Compound & Symmetry & Case & Method & Remark & Result & measured \\
\hline
rhombohedral SiGe & R-3m & -1% biaxial strain in the (0001) plane & DFT-PBEsol & - & atomic volume 21.1 Å³ per atom & - \\
Ti & Im-3m & - & optB88-vdW & doubtful & C11 97.47 GPa; C12 117.0 GPa; C44 35.62 GPa & - \\
rhombohedral ScYAl2O6 & R32 & - & SevenNet-l3i5 (machine-learned potential) & - & atomic volume 10.1 Å³ per atom & - \\
orthorhombic PbGeSSe & Pmm2 & - & PET-OMat-S (machine-learned potential) & - & min. optical phonon freq. at Γ (imag. as negative) -98.48 cm^-1 & - \\
rhombohedral Mn2HfTiO6 & R3 & -1% biaxial strain in the (0001) plane & DFT-PBEsol & - & total magnetic moment per atom 0.00 μ_B/atom & - \\
hcp Pd & P63/mmc & +2.25% shear strain between [1-100] and [0001] & DFT-PBEsol & - & min. optical phonon freq. at Γ (imag. as negative) 71.13 cm^-1 & - \\
tetragonal MgPd5P & P4/mmm & - & DFT-PBE & doubtful: it includes the strain energy of another functional's geometry & formation energy from the elements -0.57 eV atom⁻¹ & - \\
orthorhombic SbSBr & Pnma & +0.75% biaxial strain in the (001) plane & LDA (VWN) & - & calculated VBM–CBM gap 1.48 eV & unstrained SbSBr (Pnma): band gap 2.2 eV \\
tetragonal NaLaHf2O6 & P4/mmm & - & DFT-r2SCAN & doubtful & directional harmonic mean hole mass ⟨1/m_h*⟩⁻¹ 1.599 mₑ & - \\
rhombohedral ScAlIn2O6 & R3 & - & DFT-PBE & - & atomic volume 11.7 Å³ per atom & - \\
rock-salt TiN & Fm-3m & +3.6% biaxial strain in the (001) plane, other dimensions held & GFN1-xTB (tight binding) & - & min. optical phonon freq. at Γ (imag. as negative) 202.7 cm^-1 & - \\
diamond cubic Si & Fd-3m & - & PBEsol0 & - & calculated VBM–CBM gap 1.78 eV & band gap 1.12 eV (diamond cubic, 300 K, absorptance spectroscopy with Tauc analysis) \\
monoclinic InAlSe2Te & Cm & +0.75% uniaxial strain along [100] & DFT (LDA) & - & D(E) averaged from about 0.2 eV below to about 0.2 eV above E_F 0.137 states/eV per atom & - \\
orthorhombic MgZnO2 & Pmn2_1 & +3% uniaxial strain along [001] & MACE-MPA-0 (machine-learned potential) & - & atomic volume 12.4 Å³ per atom & - \\
ZrPtSi & Pnma & -3% biaxial strain in the (001) plane & DFT-PBEsol & without LO-TO splitting & highest phonon wavenumber at q = 0 (without LO–TO splitting) 403 cm^-1 & - \\
monoclinic LaScNb2O8 & C2 & - & MACE-MPA-0+D3(BJ) (machine-learned potential) & - & Hill-averaged shear modulus G_H 49.98 GPa; VRH Young's modulus 134.2 GPa & - \\
LaNi4Zn & P-6m2 & - & optB88-vdW & - & calculated VBM–CBM gap 0.00 eV & - \\
trigonal CoCuSn2 & P-3m1 & -0.8% biaxial strain in the (11-20) plane & DFT-PBEsol & - & atomic volume 17.1 Å³ per atom & - \\
tetragonal HfZrN2 & P4/mmm & - & DFT-PBEsol & without LO-TO splitting & highest phonon wavenumber at q = 0 (without LO–TO splitting) 526 cm^-1 & - \\
cubic LaIn3 & Pm-3m & - & DFT-PBE & - & D(E) averaged from about 0.2 eV below to about 0.2 eV above E_F 0.526 states/eV per atom; Hill-averaged shear modulus G_H 27.79 GPa; VRH Young's modulus 70.32 GPa; C11 82.98 GPa; C12 33.36 GPa; C44 29.98 GPa & - \\
orthorhombic CdHgTe2 & Pmc2_1 & - & PBEsol+D3(BJ) & doubtful: it includes the strain energy of another functional's geometry & formation energy from the elements -0.15 eV atom⁻¹ & - \\
hexagonal LaZn3Si2 & P6/mmm & - & DFT-PBEsol & - & atomic volume 17.7 Å³ per atom & - \\
hexagonal InGaSSe & P-6m2 & -1% uniaxial strain along [1-100] & PBE+D3(BJ) & - & unit cell dimension a 3.780 Å; c lattice constant 16.15 Å; density 4.881 g/cm^3; average distance from each atom to its closest neighbor 2.502 Å; smallest first-neighbour distance of indium 2.608 Å; longest In–neighbour distance in the first coordination sphere 2.777 Å & - \\
hexagonal NbSeTe & P6_3mc & on the lattice of MoSeTe & DFT (LDA) & - & D(E) averaged from about 0.2 eV below to about 0.2 eV above E_F 1.199 states/eV per atom & - \\